{"compound": "ordered ZnS0.5Te0.5", "space_group": "No. 160", "system": "+1.6% biaxial strain in the (0001) plane, other dimensions held", "method": "PBE+D3", "strain energy [meV/atom]": 5.051, "mean in-plane stress σ_∥ (positive = tensile) [GPa]": 2.028}
{"compound": "NbPt2Se6", "space_group": "No. 164", "method": "rev-vdW-DF2", "cell length a [Å]": 3.678, "c-axis lattice parameter [Å]": 16.59, "ρ [g/cm³]": 8.175, "mean NN distance [Å]": 2.560, "minimum first-shell coordination distance d_min of Pt [Å]": 2.513, "d_max from Pt to its first coordination shell [Å]": 2.519}
{"compound": "h-ScN", "space_group": "No. 194", "method": "r2SCAN", "Voigt–Reuss–Hill shear modulus [GPa]": 75.14, "Young's modulus (Voigt–Reuss–Hill average) [GPa]": 196.7, "Poisson's ratio (Hill)": 0.309}
{"compound": "MgHfO3", "space_group": "I4/mcm", "method": "PBEsol", "volume per atom [Å³/atom]": 12.2}
{"compound": "WNbSb2", "space_group": "No. 187", "method": "PBE", "volume per atom [Å³/atom]": 20.7}
{"compound": "Ba2PbHf3O9", "space_group": "No. 123", "system": "-0.75% biaxial strain in the (110) plane", "method": "PBE", "computed band gap E_g [eV]": 3.45}
{"compound": "W2MoS6", "system": "freestanding sheet", "method": "HSE06", "electron affinity χ [eV]": 3.76}
{"compound": "Ti2Si3C5", "space_group": "No. 156", "method": "PBE", "remark": "doubtful: it includes the strain energy of another functional's geometry", "E_form [eV per atom]": -0.19}
{"compound": "ordered VS0.5Se1.5", "system": "freestanding sheet, on the lattice of W2SSe3", "method": "PW91", "remark": "doubtful", "E_vac − E_F [eV]": 5.47}
{"compound": "WGa4", "space_group": "No. 71", "method": "PBEsol", "E_form [eV per atom]": 0.22}
{"compound": "RuNiCu", "space_group": "No. 107", "system": "+1.5% uniaxial strain along [100]", "method": "PET-MAD-S 1.6 (machine-learned potential)", "volume per atom [Å³/atom]": 12.0}
{"compound": "In3PAsSb", "space_group": "Cm", "system": "-1.5% uniaxial strain along [100]", "method": "PBEsol", "computed band gap E_g [eV]": 0.00}
{"compound": "4H-SiC", "space_group": "P63mc", "method": "GFN1-xTB (tight binding)", "volume per atom [Å³/atom]": 11.3, "experimental value": "SiC (R3m): volume = 10.36 Å³/atom (diffraction)"}
{"compound": "BaSrTi2O6", "space_group": "No. 225", "system": "+1.5% shear strain between [110] and [001]", "method": "PET-OMAD-S (machine-learned potential)", "strain energy [meV/atom]": 1.012, "τ_shear [GPa]": 1.772}
{"compound": "Ga2TeSe", "system": "sheet, +3% biaxial strain in its plane", "method": "revPBE", "remark": "doubtful", "IP [eV]": 5.54}
{"compound": "HfSnS2Se2", "system": "freestanding sheet", "method": "r2SCAN", "electron affinity χ [eV]": 6.17}
{"compound": "Sr2NbTiO6", "space_group": "No. 123", "system": "at 4 GPa", "method": "PBEsol", "volume per atom [Å³/atom]": 12.2}
{"compound": "ordered Sn0.625Si0.375", "space_group": "No. 215", "method": "RPBE", "computed band gap E_g [eV]": 0.00}
{"compound": "ordered Mg0.75Zn0.25O", "space_group": "No. 160", "system": "+2% biaxial strain in the (0001) plane", "method": "PBE", "computed smallest direct gap [eV]": 2.228}
{"compound": "PtPb4", "space_group": "No. 125", "system": "-1.5% biaxial strain in the (100) plane", "method": "EAM (force field)", "volume per atom [Å³/atom]": 28.9, "experimental value": "unstrained PtPb4 (P4/nbm): volume = 26.55 Å³/atom (diffraction)"}
{"compound": "SnCSi6", "space_group": "P-42m", "system": "+1.5% uniaxial strain along [001]", "method": "RPBE", "strain energy [meV/atom]": 1.366, "uniaxial normal stress (compression negative) [GPa]": 1.580}
{"compound": "grattarolaite (Fe3PO7)", "space_group": "No. 160", "system": "+1.2% biaxial strain in the (0001) plane", "method": "LDA+U", "remark": "not the ground state; doubtful", "electron effective mass [m_e]": 2.62}
{"compound": "β-GaSe", "space_group": "No. 194", "system": "+2.25% shear strain between [1-100] and [0001]", "method": "PBE+D3(BJ)", "remark": "doubtful", "mean clamped-ion dielectric constant": 7.911, "long-wavelength index of refraction (isotropic average)": 2.813, "experimental value": "unstrained GaSe (hexagonal, P63/mmc): electronic permittivity = 5.76 (along c); unstrained GaSe (phase not stated): refractive index = 2.94 (at 589 nm)"}
{"compound": "Hg3Bi2", "space_group": "No. 224", "system": "on the lattice of Sn3Bi2", "method": "PBEsol", "mean NN distance [Å]": 3.119, "average of the 4 shortest interatomic distances from the Hg site [Å]": 3.119}